rhombohedral Ru3Te2 (space group R32) by r²SCAN -> calculated density 9.456 g/cc, ⟨dNN⟩ 2.596 angstrom, unit cell dimension a 6.640 angstrom, lattice parameter c 7.705 angstrom, average Ru-site bond length (8 nearest neighbors) 2.716 angstrom
tetragonal ZrPt2Sn (space group P4_2/mmc) by GGA-PBEsol (remark: without LO-TO splitting) -> highest-frequency Γ mode without LO–TO splitting 244 cm⁻¹
KBi2NbO6 (space group R3) by HSE -> calculated VBM–CBM gap 4.2 eV
NaLaTi2O6 (space group P4/mmm), -1.6% uniaxial strain along [110] by MACE-MPA-0 (machine-learned potential) -> strain energy per atom 2.416 meV atom⁻¹, uniaxial stress σ (positive in tension) -4.038 GPa
C8H6IN (space group P-1) by HSE06+D3 -> calculated Eg^dir 4.204 eV, orientationally averaged effective hole mass (harmonic average) 1.806 m0
rhombohedral In3GaBSb5 (space group R3m) by PET-MAD-S 1.6 (machine-learned potential) -> cell volume per atom 30 Å³ per atom
C2HgN2Se2 (space group P21/c), -1% uniaxial strain along [010] by HSE06+D3 -> cell volume per atom 23 Å³ per atom
orthorhombic calcium tetraborate (space group Cmcm) by GGA-PBEsol (remark: without LO-TO splitting) -> highest-frequency Γ mode without LO–TO splitting 1220 cm⁻¹
trigonal Ge2Sn2S5Se3 (space group P3m1), at 2 GPa by HSE06+D3 -> calculated VBM–CBM gap 0.7 eV
W3Se2Te4 (space group P3m1), +1.6% uniaxial strain along [1-100] by SCAN -> calculated Eg^dir 0.279 eV
trigonal Hf3S5Te (space group P3m1), +4.5% shear strain between [11-20] and [0001] by r2SCAN+rVV10 -> calculated VBM–CBM gap 0.0 eV
tetragonal SrRuSn3 (space group I4mm) by r²SCAN -> calculated density 6.973 g/cc, ⟨dNN⟩ 2.763 angstrom, unit cell dimension a 4.839 angstrom, lattice parameter c 11.08 angstrom, average Ru-site bond length (5 nearest neighbors) 2.605 angstrom
monoclinic Zr2Pt2Se5Te3 (space group Pm), +1.6% uniaxial strain along [100] by rev-vdW-DF2 -> density of states within about 0.4 eV of the Fermi energy 0.289 states/eV per atom, strain energy per atom 1.453 meV atom⁻¹, uniaxial stress σ (positive in tension) 1.175 GPa
tetragonal TiRh4Zn2Ge (space group I4mm) by vdW-DF-cx -> calculated VBM–CBM gap 0.0 eV
ZrPt6Ag (space group Amm2) by GGA-PBEsol -> ΔHf -0.5 eV/atom
Rh2Pd (space group P-3m1) by GGA-PBEsol -> cell volume per atom 14 Å³ per atom
tetragonal NaCa2GaO4 (space group I-42m) by DFT-LDA -> ΔHf -2.6 eV/atom
orthorhombic silver antimony telluride (space group Cmmm) by PET-MAD-S 1.6 (machine-learned potential) -> polycrystalline shear modulus in the Voigt-Reuss-Hill approximation 23.07 GPa, Hill Young's modulus EH 59.81 GPa, νH 0.296, speed of sound (longitudinal, polycrystalline) 3.326 km s⁻¹, aggregate shear-wave velocity VS 1.790 km s⁻¹, elastic-constant Debye temperature TD 196.0 K [lab value: AgSbTe2 (alloy, Fm-3m): longitudinal speed of sound = 2.758 km/s (97% dense, ultrasonic pulse-echo), transverse speed of sound = 1.629 km/s (97% dense, ultrasonic pulse-echo)]
cubic nickel oxide (space group Fm-3m) by DFT-LDA (remark: doubtful) -> magnetic moment 0.1 μ_B/atom
orthorhombic La2Cu2AlGa5 (space group Amm2), +1.2% uniaxial strain along [001] by HSE -> cell volume per atom 19 Å³ per atom
Li4Sr4Bi3Sb (space group I4mm), +0.75% uniaxial strain along [100] by evGW0@r2SCAN -> calculated VBM–CBM gap 1.4 eV
rock salt scandium bismuthide by DFT-LDA -> cell volume per atom 25 Å³ per atom
hexagonal MnPt3 (space group P6_3/mmc) by AM05 (remark: doubtful: it includes the strain energy of another functional's geometry) -> ΔHf -0.2 eV/atom
Hg3S2Se (space group P63mc) by PET-OMat-S (machine-learned potential) -> ΔHf -0.1 eV/atom